Calculated properties

IrAlO4 [Pmmm], Pmmm order with 0% unlike pairs by PBEsol => mean atomic volume 9.9 Å³/atom
WTaMoRu₅ [Cm] by HSE06 => mean atomic volume 14.4 Å³/atom
Ti3Mo4 [I4/mmm], at 5 GPa by PET-OMat-S (machine-learned potential) => mean atomic volume 15.6 Å³/atom
HgZn₂S₂Te [P3m1] by PET-OMAD-S (machine-learned potential) => mean atomic volume 23.8 Å³/atom
Ba₃In₂O₆ [I4/mmm] by SevenNet-0 (machine-learned potential) => mean atomic volume 18.1 Å³/atom; vs experiment: volume 17.29 Å³/atom (diffraction)
MoW₃NiSi₇ [Pmm2] by PBEsol => mean atomic volume 15.0 Å³/atom
Cs₃TaSe₄ [I4̄2m], at 1.5 GPa by HSE06 => mean atomic volume 46.7 Å³/atom
CdMoIr2 [P4/mmm] by r2SCAN => mean atomic volume 15.6 Å³/atom
Ag₂AuCu₅ [Amm2], at 5 GPa by r2SCAN => mean atomic volume 13.3 Å³/atom
Nb5Ni [P4/mmm] by PBEsol => mean atomic volume 16.3 Å³/atom; vs experiment: Nb5Ni (Fd-3m): volume 16.44 Å³/atom (diffraction)
CdZr₃O [Cmcm] by MACE-MPA-0 (machine-learned potential) => mean atomic volume 18.4 Å³/atom
LiSeO₄ [P1̄] by MACE-MPA-0+D3(BJ) (machine-learned potential) => mean atomic volume 12.7 Å³/atom
VPd₄Si₅ [P3m1] by HSE06 => mean atomic volume 15.8 Å³/atom
CdTi₂C [R3̄m] by PBEsol => mean atomic volume 14.5 Å³/atom
C₁₂H₁₂S₄ [P2₁/c], at 8 GPa by SevenNet-0+D3(BJ) (machine-learned potential) => mean atomic volume 7.7 Å³/atom; vs experiment: C12H12S4 (P21/c) at ambient pressure: volume 10.66 Å³/atom (296 K, diffraction)
HfN [P63/mmc] by PET-OMAD-S (machine-learned potential) => mean atomic volume 11.3 Å³/atom; vs experiment: HfN (Fm-3m): volume 11.53 Å³/atom (diffraction)
Mg3Ru2In2 [R-3m] by HSE06 => mean atomic volume 17.9 Å³/atom
Zr₂CoSi₂ [C2/m] by SevenNet-0 (machine-learned potential) => mean atomic volume 16.1 Å³/atom
Nb₂MoRu [Fm3̄m] by PBEsol => mean atomic volume 15.8 Å³/atom
AuIn [Pnma] by r2SCAN+SOC => mean atomic volume 21.1 Å³/atom
wurtz-kesterite Cu₂ZnSiS₄ by r2SCAN => mean atomic volume 17.9 Å³/atom; vs experiment: Cu2ZnSiS4 (Pmn21): volume 18.26 Å³/atom (296 K, diffraction)
Ga₂SSe₂ [C2/m] by PBEsol => mean atomic volume 21.2 Å³/atom
MoPO5 [C2/c], at 8 GPa by PBEsol => mean atomic volume 11.0 Å³/atom; vs experiment: MoPO5 (Cc) at ambient pressure: volume 12.23 Å³/atom (300 K, diffraction)
ScHf2Fe9 [R-3m], +1.5% biaxial strain in the (0001) plane by PBEsol => mean atomic volume 13.1 Å³/atom
Sr₆AgIn [I4/mmm] by r2SCAN => mean atomic volume 43.7 Å³/atom
LaCoPb₆ [P4/mmm] by r2SCAN => mean atomic volume 29.5 Å³/atom
Zr2Ni7 [C2/m] by PBEsol => mean atomic volume 12.5 Å³/atom; vs experiment: volume 12.76 Å³/atom (diffraction)
CoPdNi₂Si₄ [Pm], +3% biaxial strain in the (001) plane by PET-MAD-S 1.6 (machine-learned potential) => mean atomic volume 12.9 Å³/atom
GeS₂ [P3₁21] by PET-MAD-S 1.6 (machine-learned potential) => mean atomic volume 23.4 Å³/atom; vs experiment: GeS2 (I-42d): volume 22.88 Å³/atom (diffraction)
Ba₄Si₃O₁₀ [I4/mmm] by PBEsol => mean atomic volume 12.0 Å³/atom
Ru5Pt4Mn [P4/mmm] by PBEsol (remark: not the ground state; doubtful) => mean atomic volume 13.7 Å³/atom
Li₂CdSnS₄ [I4̄2m] by LDA => mean atomic volume 21.4 Å³/atom; vs experiment: Li2CdSnS4 (Pmn21): volume 22.48 Å³/atom (296 K, diffraction)